scheelite-type calcium molybdate by DFT (LDA) → computed widest gap near the Fermi level 3.423 eV, computed gap between filled and empty levels 3.423 eV [measured: band gap 4.5 eV (tetragonal scheelite, single crystal, optical absorption)]
Heusler CeCu2In, neutral indium-site vacancy (V_In), 32 atoms/cell by BEEF-vdW → largest spin moment on one atom 0.695 μB
Sb2S2Te [R-3m, no. 166], freestanding sheet, 2-layer slab by HSE06+D3 → computed smallest direct gap 1.512 eV
Au2Ni3Sn2 [R-3m], neutral Ni vacancy (14-fold site), 28-atom cell, from the pure elements by hybrid DFT (HSE06) (remark: doubtful: it includes the strain energy of another functional's geometry) → defect formation energy 0.34 eV
Ga3NPAs [Imm2], (010) surface, 7.4 Å film by DFT (LDA) → ionization potential 4.92 eV
RuAgO4 [P-1, no. 2], (010)-oriented surface, 14.4 Å slab by r²SCAN+D3(BJ)-ATM → work function 5.61 eV
Ca2AuGa [P4/mmm, no. 123] by DFT (PBEsol) → density of states within about 0.2 eV of the Fermi level 0.547 states/eV per atom, shear modulus (Hill average) 24.44 GPa, Young's modulus (Hill average) 62.71 GPa, elastic constant C11 71.00 GPa, elastic constant C12 37.39 GPa, elastic constant C13 39.74 GPa
MgZnS2 [P3m1] by HSE12 → computed smallest direct gap 3.999 eV
α-quartz germanium oxide [P3121, no. 152], germanium-site platinum (Pt_Ge), 1/9 substitution by TASK (remark: doubtful) → computed widest gap near the Fermi level 1.460 eV [measured: undoped GeO2 (hexagonal, quartz type, P3121): band gap 6.6 eV]
LaCo2BP [I4mm, no. 107], neutral boron-on-phosphorus antisite defect (B_P), 25 atoms/cell by DFT (r2SCAN) → density of states within about 0.4 eV of the Fermi level 0.565 states/eV per atom
In3AlO6 [P-6m2, no. 187], (11-20)-oriented surface, 5.1 Å slab by hybrid DFT (HSE06) → electron affinity 4.20 eV
Hf3ZrC2Sn2 [P3m1, no. 156], neutral carbon-site vacancy (V_C) (next to 6 Hf), 32-atom supercell, referenced to the pure elements by DFT (r2SCAN) → defect formation energy 3.55 eV
HgZn7SeTe7 [Pm, no. 6], neutral selenium-on-tellurium antisite defect (Se_Te) (site 7 of 7), 32 atoms/cell by DFT (r2SCAN) → computed widest gap near the Fermi level 0.834 eV, computed gap between filled and empty levels 0.834 eV
Hf2RuAl3 [P63/mmc, no. 194], (10-10)-oriented surface, 9.0 Å slab by vdW-DF-cx → density of states within about 0.2 eV of the Fermi level 0.820 states/eV per atom
Mg2Cd3SSe4 [Cm, no. 8] by mBJ → median energy of the optical transitions 6.697 eV
Sn4S3Se5 [P3m1], As substituting for Se (site 2 of 5), 1 in 15 by HSE06+D3(BJ) → computed gap between filled and empty levels 0.000 eV